DFT (PBEsol) run on bcc tantalum, (110) surface plane, 16.3 Å thin film finished: near-Fermi-level density of states (DOS, window half-width ≈ 0.2 eV) = 1.277 states/eV per atom
DFT (PBE) run on V2WC3 (P-62c), (10-10) surface plane, 4.3 Å thin film finished: near-Fermi-level density of states (DOS, window half-width ≈ 0.2 eV) = 0.996 states/eV per atom
DFT-LDA run on MnZn (Pm-3m), (110) surface, 10.4 Å film finished: near-Fermi-level density of states (DOS, window half-width ≈ 0.2 eV) = 0.875 states/eV per atom, spin polarisation near the Fermi level = -56.87 %, highest spin magnetic moment among all atomic sites = 3.152 Bohr magnetons
r2SCAN meta-GGA run on PtNiZn2, (110) film, film thickness ca. 9 Å, Miller indices {101} in the underlying tetragonal lattice, Cu substitution at the outermost Ni positions finished: near-Fermi-level density of states (DOS, window half-width ≈ 0.2 eV) = 0.286 states/eV per atom
DFT (PBEsol) run on LiRuIn2 (Fm-3m), (110) surface plane, 9.1 Å thin film finished: near-Fermi-level density of states (DOS, window half-width ≈ 0.2 eV) = 0.467 states/eV per atom
DFT (PBE) run on D023 titanium trialuminide, (100) surface plane, 9.7 Å thin film finished: near-Fermi-level density of states (DOS, window half-width ≈ 0.2 eV) = 0.492 states/eV per atom
DFT (PBEsol) run on HfTaNbC3 (Imm2), (010) surface plane, 6.7 Å thin film finished: near-Fermi-level density of states (DOS, window half-width ≈ 0.2 eV) = 0.278 states/eV per atom
DFT (PBE) run on NiFe (C2/m) finished: near-Fermi-level density of states (DOS, window half-width ≈ 0.2 eV) = 0.935 states/eV per atom, average v_F = 2.743 10⁵ m/s, spin polarisation near the Fermi level = -64.40 %, highest spin magnetic moment among all atomic sites = 2.630 Bohr magnetons; vs measured: Fe0.5Ni0.5 (alloy, Fm-3m): ordered moment = 2.54 μB (single crystal, for Fe, 300 K, disordered, neutron scattering)
DFT (PBE) run on CrMnAlSb (P2_1) finished: near-Fermi-level density of states (DOS, window half-width ≈ 0.2 eV) = 0.719 states/eV per atom, spin polarisation near the Fermi level = 2.81 %, highest spin magnetic moment among all atomic sites = 2.075 Bohr magnetons
DFT (PBE) run on fluorite-type platinum dialuminide, (110) surface plane, 16.8 Å thin film finished: near-Fermi-level density of states (DOS, window half-width ≈ 0.2 eV) = 0.460 states/eV per atom
DFT (PBE) run on MnNi2 (I4/mmm), (110) surface plane, 3.7 Å thin film finished: near-Fermi-level density of states (DOS, window half-width ≈ 0.2 eV) = 1.192 states/eV per atom, spin polarisation near the Fermi level = -48.46 %, highest spin magnetic moment among all atomic sites = 3.714 Bohr magnetons
DFT (PBE) run on TiNb (Cmmm), (100) surface plane, 4.9 Å thin film finished: near-Fermi-level density of states (DOS, window half-width ≈ 0.2 eV) = 1.534 states/eV per atom
DFT (PBE) run on V2C (divanadium carbide) (P-3m1), (10-10) surface plane, 5.0 Å thin film finished: near-Fermi-level density of states (DOS, window half-width ≈ 0.2 eV) = 1.268 states/eV per atom
DFT (PBE) run on AuTl2 (I4/mcm) finished: near-Fermi-level density of states (DOS, window half-width ≈ 0.2 eV) = 0.397 states/eV per atom
DFT-LDA run on LaMn2Si2 (I4/mmm) finished: near-Fermi-level density of states (DOS, window half-width ≈ 0.2 eV) = 0.622 states/eV per atom, spin polarisation near the Fermi level = -16.17 %, highest spin magnetic moment among all atomic sites = 2.052 Bohr magnetons; vs measured: ordered moment = 2.74 μB (for Mn, 4.2 K, neutron powder diffraction)
DFT (PBE) run on δ-tungsten mononitride, (11-20) surface plane, 5.7 Å thin film finished: near-Fermi-level density of states (DOS, window half-width ≈ 0.2 eV) = 0.344 states/eV per atom